Computed values

HSE06 predicts that Pt3Cu2 (space group R-3m) (at 12 GPa) has a calculated band gap Eg of 0.00 eV. HSEsol predicts that RbScO2 (rubidium scandium oxide) (space group No. 122) has a mean atomic volume of 18.6 Å³ per atom. Experimentally, RbScO2 (P63/mmc) has a volume of 14.63 Å³/atom (diffraction). LDA predicts that ordered AgBS0.5Se1.5 (space group No. 5) has a mean atomic volume of 17.3 Å³ per atom. LDA predicts that Cu2HgPbSe4 (space group I-42m) has a wavenumber of the lowest-lying optical phonon at the Brillouin zone centre (negative if imaginary) of 40.80 cm-1.